Calculations on AlGaIn2O6 in P-6m2, no. 187 (under biaxial strain of +1% in the (0001) plane, other dimensions fixed) with PBE yield a static dielectric constant ε0 of 12.5.
Calculations on O6Pb2TiZr in Pmm2, no. 25 ((001)-plane biaxial strain: -0.5%) with PBEsol (remark: doubtful) yield a CBM effective mass of 1.03 m_0.
With PBE, we obtain for AuCo2 in I4/mmm, no. 139 a volumetric mass density of 12.98 g/cm³, a mean nearest-neighbour (NN) spacing of 2.506 angstrom, a unit cell dimension a of 2.738 angstrom, a c of 10.75 angstrom and an avg. NN distance at the Co site (12 neighbors) of 2.634 angstrom.
With PBEsol, we obtain for Ga2S2Te in I41md (-2.4% biaxial strain in the (001) plane) a volume per atom of 24.5 A^3/atom.
With PBEsol, we obtain for HfW2NbC4 in Pmm2 a formation enthalpy of -0.16 eV per atom.
Calculations on Si3Sn3V10 in P-62m, no. 189 ((10-10)-plane biaxial strain: -3.6%) with r2SCAN yield a density of states within about 0.4 eV of the Fermi energy of 0.690 states/eV per atom and an average in-plane stress (tensile positive) of -8.776 GPa.
Calculations on HfO6Pb2Sn in Pmm2, no. 25 ((010)-plane biaxial strain: -1%) with r2SCAN yield a volume per atom of 13.8 A^3/atom.
Calculations on Ni3CuAl4 in R-3m (-2% biaxial strain in the (0001) plane) with EAM (force field) yield a strain energy per atom of 6.799 meV per atom and an average in-plane stress (tensile positive) of -4.350 GPa.
Calculations on HfS4Sn in P-3m1, no. 164 with optB88-vdW (remark: without LO-TO splitting) yield a highest optical phonon frequency at Γ of 342 cm⁻¹.
Calculations on Na2OsS4 in P-62m, no. 189 with SevenNet-l3i5 (machine-learned potential) yield a lowest optical phonon frequency at Γ (imaginary shown as negative) of -33.54 cm⁻¹.
Calculations on ScLuSi2O7 in C2 with PBEsol yield an avg. NN distance at the Sc site (6 neighbors) of 2.116 angstrom.
With PBE, we obtain for Li16Nb2N8O in R-3 (+1.6% biaxial strain in the (0001) plane) a volume per atom of 9.9 A^3/atom.
Calculations on CrNiTe2 in R3m with PET-OMat-S (machine-learned potential) yield an elastic constant C11 of 52.15 GPa, an elastic constant C12 of 53.57 GPa, an elastic constant C13 of 47.29 GPa, an elastic constant C33 of 67.82 GPa and an elastic constant C44 of -21.32 GPa.
With PBEsol, we obtain for Ge3N8Si3 in Pm, no. 6 ((001)-plane biaxial strain: -1.5%) a longest N bond length in the first coordination shell of 1.849 angstrom and an out-of-plane strain normal to (001) of 1.154 %.
Calculations on antiperovskite InNTi3 (+0.75% uniaxial deformation along [110]) with PBEsol yield a volume per atom of 14.3 A^3/atom.
With PBEsol, we obtain for AlAsGaSb in R3m, no. 160 a volume per atom of 25.7 A^3/atom.
Calculations on Mo2SeTe7W2 in Pm, no. 6 with LDA yield a density of states within about 0.4 eV of the Fermi energy of 0.329 states/eV per atom.
With r2SCAN, we obtain for IKO3 in P1, no. 1 (remark: doubtful) a mean nearest-neighbour (NN) spacing of 2.012 angstrom.
Calculations on AuCuSn2 in Pmma, no. 51 with PBEsol yield a density of states within about 0.2 eV of the Fermi energy of 0.350 states/eV per atom.
With r2SCAN, we obtain for CrN2W in P3m1, no. 156 (in the WMoN2 lattice) a net magnetic moment μ of 0.52 μ_B/atom.
Calculations on W2Mo2S7Se in Pm with GFN1-xTB (tight binding) (remark: doubtful: it relaxed to a cell whose proportions differ from the given one's by over 8%) yield a direction-averaged hole mass mh (harmonic mean) of 0.867 m_0, a polycrystalline shear modulus in the Voigt-Reuss-Hill approximation of 31.30 GPa, a Young's modulus (Voigt–Reuss–Hill average) of 79.36 GPa and a Hill-averaged Poisson ratio of 0.268.
Calculations on SiC in P3m1 with PBEsol yield a calculated VBM–CBM gap of 1.63 eV. In the lab, SiC (6H, P63mc) shows a band gap of 3.03 eV (0 K, indirect).
Calculations on GeSi3 in P3m1 with PBEsol yield a polycrystalline shear modulus in the Voigt-Reuss-Hill approximation of 58.78 GPa, a Young's modulus (Voigt–Reuss–Hill average) of 144.1 GPa, an elastic constant C11 of 176.4 GPa, an elastic constant C12 of 50.15 GPa and an elastic constant C13 of 33.49 GPa.
Calculations on CCr2N in P-6m2, no. 187 with PBE yield a density of states within about 0.2 eV of the Fermi energy of 0.489 states/eV per atom.
Calculations on HfZr3WC5 in R3m (-3% uniaxial strain along [11-20]) with PBEsol yield a unit cell dimension a of 3.228 angstrom, a c of 40.10 angstrom, a volumetric mass density of 9.761 g/cm³, a mean nearest-neighbour (NN) spacing of 2.252 angstrom, a distance from hafnium to the closest atom in its first coordination shell of 2.258 angstrom and a longest Hf bond length in the first coordination shell of 2.315 angstrom.
With PET-MAD-S 1.6 (machine-learned potential), we obtain for CN4Si2 in Aea2, no. 41 ((001)-plane biaxial strain: -2.4%) a strain energy per atom of 15.43 meV per atom and an average in-plane stress (tensile positive) of -6.864 GPa.
Calculations on SeTe3W2 in P3m1, no. 156 (P = 2 GPa) with PBE+D3(BJ) yield a volume per atom of 22.3 A^3/atom.
Calculations on O4SiSn in F-43m, no. 216 with PW91 yield a CBM effective mass of 0.51 m_0.
With PBE, we obtain for NiAs-type CrTe ((11-20)-plane biaxial strain: +1.2%) a density of states within about 0.2 eV of the Fermi energy of 0.701 states/eV per atom, a spin polarization P close to the Fermi level of 38.32 % and a maximum local spin moment of 3.310 Bohr magnetons. In experiments on unstrained CrTe (NiAs type, P63/mmc), the ordered moment is 2.45 μB (for Cr).
With PET-OMat-S (machine-learned potential), we obtain for Bi3Pt2 in P63/mmc, no. 194 an elastic constant C44 of 23.37 GPa, a Hill-averaged Poisson ratio of 0.396, a polycrystalline longitudinal sound velocity of 2.958 km s⁻¹, a polycrystalline shear wave velocity of 1.227 km s⁻¹ and a θD from elastic constants of 140.3 K.
Calculations on 1T-PtTe2 (+2% uniaxial deformation along [0001]) with r2SCAN+rVV10 yield a volume per atom of 25.4 A^3/atom. As measured, unstrained PtTe2 (P-3m1) has a volume of 24.43 Å³/atom (diffraction).
Calculations on AsF6Li in R-3, no. 148 with PET-OMat-S (machine-learned potential) yield a volume per atom of 12.6 A^3/atom.